| Formula | Symmetry | System | Theory | Remark | Result | lab value |
|---|---|---|---|---|---|---|
| In2Ga3Sc3N8 | Pm, monoclinic | - | r2SCAN | - | ρ_calc 5.255 g/cm^3; avg. NN distance r_NN 2.016 angstrom; a 5.984 angstrom; lattice constant b 3.408 angstrom; lattice parameter c 10.62 angstrom; lattice angle β of the conventional cell 90.35 deg | - |
| Rb2CaH4 | I4/mmm | -2% biaxial strain in the (110) plane | mBJ | - | harmonic average of the effective mass of holes over crystal directions 2.886 m₀ | - |
| CsZnF3 | Pm-3m | - | LDA | - | ν (Hill average) 0.303; longitudinal acoustic velocity (polycrystalline average) 4.977 km s⁻¹; shear sound speed (polycrystalline) 2.645 km s⁻¹; elastic Debye temperature θ_D 364.0 K | - |
| rhombohedral Cr2Se3 | - | +1.2% biaxial strain in the (0001) plane | PBE | - | a 6.421 angstrom; lattice parameter c 17.44 angstrom; ρ_calc 5.456 g/cm^3; avg. NN distance r_NN 2.536 angstrom; distance from chromium to the closest atom in its first coordination shell 2.531 angstrom; longest Cr–X distance (X = first-shell neighbor) 2.576 angstrom | unstrained Cr2Se3 (M (monoclinic, I2/m), C2/m): density = 5.84 g/cm³ (X-ray density); unstrained Cr2Se3 (R-3): a = 6.25, c = 17.28 Å (diffraction) |
| HfReS2Se2 | P3m1, trigonal | - | PBE | doubtful: it includes the strain energy of another functional's geometry | formation energy from the elements -0.72 eV atom⁻¹ | - |
| SnO2 | I4/m | -0.8% uniaxial strain along [001] | PBE | - | strain energy per atom 0.767 meV atom⁻¹; uniaxial normal stress (compression negative) -1.847 GPa | - |
| normal spinel Mg2SnO4 | - | - | r2SCAN | - | volume 11.2 Å³ per atom | - |
| In2GaAsSb2 | Imm2, orthorhombic | +3.6% biaxial strain in the (010) plane | r2SCAN | - | minimum optical phonon frequency ω_min at the Γ point (imaginary modes negative) 43.82 cm⁻¹ | - |
| BaAl2 | P4/nmm, tetragonal | - | PBEsol | without LO-TO splitting | ω_max(Γ) 287 cm⁻¹ | - |
| HfNbTi2O8 | Cm, monoclinic | - | PBEsol | - | a 12.42 angstrom; lattice constant b 3.902 angstrom; lattice parameter c 6.675 angstrom; ρ_calc 5.317 g/cm^3; avg. NN distance r_NN 1.907 angstrom; lattice angle β of the conventional cell 107.1 deg | - |
| Ca4Au2PbBi | R-3m, rhombohedral | - | PET-OMAD-S (machine-learned potential) | - | arithmetic mean of the Voigt and Reuss shear moduli 16.98 GPa; Hill Young's modulus E_H 44.76 GPa; elastic stiffness constant C11 70.57 GPa; elastic stiffness constant C12 39.80 GPa; elastic stiffness constant C13 27.77 GPa; elastic stiffness constant C33 48.63 GPa | - |
| WTe2 | - | two-dimensional crystal, +2% biaxial strain in its plane | Stillinger-Weber (force field) | - | strain energy per atom 9.168 meV atom⁻¹; average in-plane stress σ_2D (+ tensile, − compressive) 1.915 N/m | - |
| TiGeSi | Fdd2, orthorhombic | +1.6% biaxial strain in the (001) plane | PBEsol | - | a 4.961 angstrom; lattice constant b 8.768 angstrom; lattice parameter c 8.326 angstrom; ρ_calc 5.450 g/cm^3; avg. NN distance r_NN 2.609 angstrom; distance from germanium to the closest atom in its first coordination shell 2.610 angstrom | - |
| Pt3PdGeSi3 | Pm, monoclinic | - | PET-OMat-S (machine-learned potential) | - | formation energy from the elements -0.59 eV atom⁻¹ | - |
| ZrHfSiO6 | P2, monoclinic | - | PBEsol | - | volume 20.7 Å³ per atom | - |
| Cd3HgZn2Te6 | P3m1, trigonal | at 1.5 GPa | PBE | - | a 4.495 angstrom; lattice parameter c 22.33 angstrom; ρ_calc 6.094 g/cm^3; avg. NN distance r_NN 2.736 angstrom; distance from tellurium to the closest atom in its first coordination shell 2.650 angstrom; longest Te–X distance (X = first-shell neighbor) 2.824 angstrom | - |
| YGaAlN3 | Cm | +1.5% uniaxial strain along [001] | PBE | - | longest N–X distance (X = first-shell neighbor) 2.005 angstrom; strain averaged over the two transverse directions -0.413 % | - |
| Sr2ZrSnO6 | I4/m, tetragonal | +0.75% biaxial strain in the (001) plane | PET-MAD-S 1.6 (machine-learned potential) | - | strain energy per atom 1.352 meV atom⁻¹; direction-averaged in-plane stress σ_ip (positive for tension) 2.110 GPa | - |
| BaFCl | F-43m, cubic | at 4 GPa | PBE+D3 | - | theoretical VBM–CBM gap 6.23 eV | - |
| MnFePd3Ni3 | Amm2 | +3% biaxial strain in the (001) plane, other dimensions held | PBEsol | - | avg. NN distance r_NN 2.582 angstrom; distance from nickel to the closest atom in its first coordination shell 2.569 angstrom; longest Ni–X distance (X = first-shell neighbor) 2.724 angstrom | - |
| HfTiO4 | P21212 | -2% biaxial strain in the (001) plane | PBE | doubtful | effective mass of electrons 5.28 m₀ | - |
| AlNbO4 | P21/c | - | PW91 | doubtful | effective mass of electrons 1.17 m₀ | - |
| Sb4S3Se3 | Pm | - | LDA | - | theoretical VBM–CBM gap 0.84 eV | Sb4S3Se3 (alloy, Pnma): band gap = 1.33 eV (nanostructure, optical absorption) |
| wurtzite ZnS | P63mc | - | PBE+D3(BJ) | - | arithmetic mean of the Voigt and Reuss shear moduli 32.28 GPa; Hill Young's modulus E_H 84.84 GPa; elastic stiffness constant C11 121.3 GPa; elastic stiffness constant C12 58.67 GPa; elastic stiffness constant C13 44.49 GPa | shear modulus = 33.3 GPa (single crystal), Young's modulus = 87.3 GPa (single crystal), C11 = 131.2 GPa, C12 = 59 GPa (single crystal, ultrasonic), C13 = 45 GPa (single crystal, ultrasonic) |
| HfMo2TiO8 | P2/m | +0.5% uniaxial strain along [001] | PBEsol | - | D(E) averaged from about 0.4 eV below to about 0.4 eV above E_F 0.445 states/eV per atom; spin polarisation near the Fermi level 73.29 %; maximum spin magnetic moment on a single atom 0.951 Bohr magnetons; strain energy per atom 0.147 meV atom⁻¹; uniaxial normal stress (compression negative) 0.612 GPa | - |
| Ta2NbMoP4 | Pm, monoclinic | - | PBE | - | average Nb-site bond length (6 nearest neighbors) 2.595 angstrom | - |
| InAlPAs | R3m, rhombohedral | -0.5% biaxial strain in the (0001) plane | SevenNet-l3i5 (machine-learned potential) | - | volume 24.5 Å³ per atom | - |
| MgSiN2 | R3m, rhombohedral | - | PET-MAD-S 1.6 (machine-learned potential) | - | formation energy from the elements -1.03 eV atom⁻¹ | - |
| RhCo3 | P2_1/m, monoclinic | -4.5% biaxial strain in the (100) plane, other dimensions held | LDA | - | avg. NN distance r_NN 2.338 angstrom; distance from rhodium to the closest atom in its first coordination shell 2.345 angstrom; longest Rh–X distance (X = first-shell neighbor) 2.572 angstrom | - |
| AuSbZr2O6 | P4/mmm, tetragonal | - | MACE-MPA-0 (machine-learned potential) | - | volume 14.1 Å³ per atom | - |
| CaZrRh2In10 | Pmmm, orthorhombic | - | PET-MAD-S 1.6 (machine-learned potential) | - | compression modulus 68 GPa | - |
| Pb2NiWO6 | Fm-3m | +2% uniaxial strain along [001] | r2SCAN | - | effective mass of electrons 2.12 m₀ | - |